First-principles data

Formula  Space group  System  experiment  Theory  Cell volume per atom [A^3/atom]
1T-NbTe2  P-3m1  -  NbTe2 (C2/m): volume = 26.20 Å³/atom (diffraction)  r2SCAN+D3(BJ)  26.8
L12 Pt$_{3}$Ag  -  -1.6% uniaxial strain along [001]  unstrained Pt3Ag (Pm-3m): volume = 14.83 Å³/atom (diffraction)  rVV10  16.4
cubic Ti$_{6}$PtAl  Pm$\bar{3}$  -  -  PBEsol  15.8
tetragonal ordered GaP$_{0.25}$As$_{0.5}$Sb$_{0.25}$  I$\bar{4}$  -  -  PET-OMAD-S (machine-learned potential)  23.3
cubic Cs$_{2}$Te  Fm$\bar{3}$m  -  -  r2SCAN  60.1
L10 VPt  -  -  volume = 14.08 Å³/atom (diffraction)  optB86b-vdW  14.0
hexagonal CaNi$_{3}$Al$_{2}$  P6/mmm  -  -  r2SCAN  14.9
cubic Fe$_{7}$Pd  Im$\bar{3}$m  -  -  LDA  11.2